| Formula | Space group | System | measured | Theory | Remark | Result |
|---|---|---|---|---|---|---|
| Ta2WN3 | P-62m | (10-10) surface, 13.4 Å film | - | DFT-PBE | - | WF 4.67 eV |
| lanthanum tantalate (010) surface | P2/c | 5.7 Å thin film | - | DFT-r2SCAN | - | electron affinity χ 2.20 eV |
| copper | Fm-3m | neutral O interstitial defect, 27-site supercell, all Δμ = 0 relative to the elemental phases | - | DFT-r2SCAN | - | E_form 0.12 eV |
| TiAgZn3P4 | P-43m | neutral P-on-Ti antisite, 36-atom cell, from the pure elements | - | DFT-r2SCAN | - | E_form 1.21 eV |
| AlGaIn2O6 | P-6m2 | Pb dopant on an In site, site fraction 1/8 | - | DFT-PBE | doubtful | cell spin magnetic moment 0.091 μ_B; maximum spin magnetic moment on a single atom 0.024 μ_B |
| ordered Ga0.5Al0.5Sb | P3m1 | - | - | DFT-PBE | - | average volume per atom 30.1 Å3/atom |
| Zn2CaP2 (11-20) surface | P-3m1 | 6.0 Å thin film | Zn2CaP2 (P-3m1): ionisation energy 5 eV (powder, photoelectron yield spectroscopy) | WC | - | VBM depth below vacuum 4.27 eV |
| shandite-type Sn2Co3S2 | - | Bi dopant on a Sn site (6-fold site), site fraction 1/8 | - | DFT-PBE | - | substitution energy 0.81 eV |